Computed values

Crystal, Symmetry, System, experiment, Theory, Remark, Result
tetragonal In-Sc-Ag-Pd compound In2ScAg2Pd, "I4/mmm, No. 139", -, -, MACE-MPA-0 (machine-learned potential), doubtful: it relaxed to a cell whose proportions differ from the given one's by over 8%, volume 19.7 Å³ per atom
trigonal ordered InAs0.25Sb0.75, "P3m1, No. 156", -, -, BEEF-vdW, -, density of states within about 0.4 eV of the Fermi level 0.063 states/eV per atom
chalcopyrite CdSnP2, I-42d, "Sc substituting for Cd, 1 in 8", "undoped CdSnP2 (chalcopyrite, I-42d): band gap 1.17 eV (298 K, direct)", GGA-PBEsol, -, calculated widest gap near the Fermi level 0.618 eV; calculated gap between filled and empty levels 0.000 eV
BaSrCa2Cu2N2, Amm2, -, -, r²SCAN, -, elastic Debye temperature 294.8 K
TaW4, I4/m, -, -, r²SCAN, -, volume 16.2 Å³ per atom
Ruddlesden-Popper ZrBa2O4, "I4/mmm, No. 139", "Ba-site Hf, 1 in 10", -, BLYP, doubtful: it includes the strain energy of another functional's geometry, substitution energy 3.34 eV
Ru5Pt4, I4/mmm, -, -, mBEEF, -, density of states within about 0.2 eV of the Fermi level 0.817 states/eV per atom
tetragonal trititanium aluminide, "I4/mmm, No. 139", -, "Ti3Al (P63/mmc): volume 16.72 Å³/atom (300 K, diffraction)", GGA-PBEsol, -, volume 16.2 Å³ per atom
orthorhombic Hg2CdSe2Te, "Cmc21, No. 36", "(100) facet, 19.8 Å film", -, r²SCAN, -, calculated smallest direct gap 0.652 eV
rhombohedral ordered Zn0.5Cd0.5Te, "R3m, No. 160", -, -, mBJ, -, calculated widest gap near the Fermi level 1.863 eV; calculated gap between filled and empty levels 1.863 eV
tetragonal barium platinum palladium germanide (Ba2Pt3PdGe4), "P-4m2, No. 115", "neutral vacancy on the Pt sublattice (4-fold site), 30-atom cell, from the pure elements", -, DFT-LDA, doubtful: it includes the strain energy of another functional's geometry, defect formation energy 1.62 eV
cubic aluminium nitride, "F-43m, No. 216", "Al-site Mn, 1 in 27", -, TASK, -, net spin moment of the cell 4 μB; largest spin moment on one atom 3.801 μB